First-principles data

Calculations on orthorhombic TaFeP (tantalum iron phosphide) (Pnma, orthorhombic) with DFT (PBEsol) yield a density of states within about 0.4 eV of the Fermi level of 0.437 states/eV per atom.

Calculations on the (100) facet of orthorhombic intermetallic ZrCuGa (Pnma, orthorhombic) (slab thickness = 9.7 Å) with DFT-LDA (remark: doubtful: it includes the strain energy of another functional's geometry) yield a surface energy of 2.28 J/m².

With RS-DDH, we obtain for Al substituting for In (site 5 of 5) in In5Ga3Se8 (P3m1) (1 in 15) a computed widest gap near the Fermi level of 1.311 eV and a computed gap between filled and empty levels of 1.311 eV.

With vdW-DF-cx, we obtain for Ag_Cu in tetragonal intermetallic MoNiCuAl (P4mm, tetragonal) (dopant: Ag, 25%) a density of states within about 0.4 eV of the Fermi level of 0.576 states/eV per atom.

With r2SCAN meta-GGA, we obtain for Sc_Cu in orthorhombic Ba2CuO3 (barium copper oxide) (Immm, orthorhombic) (1 of 5 replaced) (remark: doubtful: a missing or small moment may come from starting with too little spin, or none) a density of states within about 0.4 eV of the Fermi level of 0.153 states/eV per atom.

Calculations on Fe_Ru (site 1 of 2) in monoclinic Ba4LaRu3O12 (barium lanthanum ruthenium oxide) (C2/m, monoclinic) (1 of 6 replaced) with DFT (PBEsol) yield a substitution energy of -0.83 eV.

Calculations on orthorhombic Mo3GeSi5 (Imm2, orthorhombic) with r2SCAN meta-GGA yield a lattice constant a of 3.222 Å, a lattice constant b of 9.671 Å, a lattice constant c of 7.878 Å, a density of 6.777 g/cm³, a mean distance to the nearest neighbour of 2.582 Å and a shortest distance between two atoms of 2.567 Å.

With HSE06 hybrid DFT, we obtain for the (100) facet of monoclinic RhSnTe (rhodium tin telluride) (P21/c, monoclinic) (slab thickness = 11.8 Å) a computed smallest direct gap of 0.564 eV.

Calculations on neutral Al_i in monoclinic InAlS3 (indium aluminum sulfide) (C2/m, monoclinic) (30 atoms per supercell) with r2SCAN+D3(BJ)-ATM yield a net spin moment of the cell of 1 μB and a largest spin moment on one atom of 0.114 μB.

With SevenNet-l3i5 (machine-learned potential), we obtain for Li_Mg in tetragonal intermetallic CaMg2Y3 (P4/mmm, tetragonal) (1 of 8 replaced) a substitution energy of 0.55 eV.

With DFT (PBEsol), we obtain for In3FeIr4O14 (R-3m) a Poisson's ratio (Hill average) of 0.290, a longitudinal speed of sound in a polycrystal of 5.767 km/s, a transverse speed of sound in a polycrystal of 3.136 km/s and an elastic Debye temperature of 466.6 K.

Calculations on SrTiIr (P4/nmm) with DFT (PBEsol) yield a volume of 24.2 Å³ per atom.

Calculations on the (100) facet of ThSi2-type USi2 (slab thickness = 7.7 Å) with HSE06 hybrid DFT yield a density of states within about 0.2 eV of the Fermi level of 0.581 states/eV per atom.

Calculations on orthorhombic MgCu2SiTe4 (Pmn21, orthorhombic) with MACE-MPA-0 (machine-learned potential) yield an elastic Debye temperature of 200.8 K.

Calculations on the (100) surface of CsNaHgTe2 (I-4m2) (7.1 Å film) with HISS+SOC yield an ionization energy of 4.46 eV.

With PET-OMat-S+D3(BJ) (machine-learned potential), we obtain for orthorhombic ZrSnS2Se2 (Pmn21, orthorhombic) a bulk modulus of 35 GPa.

With BEEF-vdW, we obtain for neutral V_O (site 5 of 5) in hexagonal SrFe12O19 (strontium iron oxide) (P63/mmc, hexagonal) (64 atoms per supercell) a density of states within about 0.4 eV of the Fermi level of 0.806 states/eV per atom, a spin polarisation near the Fermi level of -65.25 %, a net spin moment of the cell of 61.17 μB and a largest spin moment on one atom of 3.701 μB.

With mBEEF, we obtain for neutral As_i in monoclinic In4GaAs3Sb2 (Cm, monoclinic) (30 atoms per supercell, pure elements as reference) (remark: doubtful: it includes the strain energy of another functional's geometry) a formation energy of 2.65 eV.

With PET-OMat-S (machine-learned potential), we obtain for neutral Sn_Hf (13-fold site) in hexagonal intermetallic Hf6RhSn2 (P-62m, hexagonal) (27 atoms per supercell, pure elements as reference) a formation energy of 1.05 eV.

With PET-OMat-S (machine-learned potential), we obtain for LiSc2Ni (P4/mmm) a volume of 18.9 Å³ per atom.

With HSE06 hybrid DFT, we obtain for Cd substituting for Zn in Mg3PtPd2Zn3 (P-62m) (1 in 9) a density of states within about 0.4 eV of the Fermi level of 0.289 states/eV per atom.

With SevenNet-l3i5 (machine-learned potential), we obtain for As_N in orthorhombic MgZr3N (magnesium zirconium nitride) (Pmmm, orthorhombic) (1 of 6 replaced) a substitution energy of 3.36 eV.

Calculations on monoclinic Cs2Li3Br5 (cesium lithium bromide) (C2/m, monoclinic) with HSE06 hybrid DFT yield a volume of 31.9 Å³ per atom.

With DFT (PBEsol), we obtain for Li substituting for Zn (site 1 of 3) in CdZnTe2 (P1) (1 in 6) a substitution energy of -0.15 eV.

Calculations on neutral V_Ir in cubic intermetallic ScTiIrCo (F-43m, cubic) (32 atoms per supercell, pure elements as reference) with SevenNet-0 (machine-learned potential) yield a formation energy of 2.47 eV.

With DFT (PBEsol), we obtain for the (110) facet of cubic intermetallic MgFeIr2 (Fm-3m, cubic) (slab thickness = 6.4 Å) a work function of 4.61 eV.

Calculations on neutral Ir_Ag (site 2 of 3) in monoclinic intermetallic Sc6IrAg5 (C2/m, monoclinic) (36 atoms per supercell, pure elements as reference) with MACE-MPA-0 (machine-learned potential) yield a formation energy of -1.59 eV.

With DFT (PBEsol), we obtain for the (0001) surface of Au3Cu3Ga (P63/m) (11.2 Å film) a density of states within about 0.2 eV of the Fermi level of 0.329 states/eV per atom.

With DFT-LDA, we obtain for Li_Si (site 4 of 8) in 24R-SiC (dopant: Li, 12.5%) (remark: doubtful: the moment doesn't fit the electron count, so bands are partly filled on this k-mesh) a net spin moment of the cell of 0.527 μB and a largest spin moment on one atom of 0.216 μB.

Calculations on the (11-20) facet of rhombohedral CsAcSSe (R3m, rhombohedral) (slab thickness = 4.5 Å) with HSE06 hybrid DFT yield an electron affinity of 1.94 eV.

Calculations on MnCoGe (Pnma) with HSE06 hybrid DFT yield a density of states within about 0.4 eV of the Fermi level of 0.212 states/eV per atom, a spin polarisation near the Fermi level of 19.32 % and a largest spin moment on one atom of 3.707 μB. Experimentally, it has an ordered moment of 3.54 μB (for Mn, 1.2 K, neutron powder diffraction).

Calculations on neutral V_Cu in tetragonal intermetallic Ag7Cu (P4/mmm, tetragonal) (in the copper-rich limit, using a cell of 32 atoms) with DFT (PBEsol) yield a formation energy of 0.61 eV.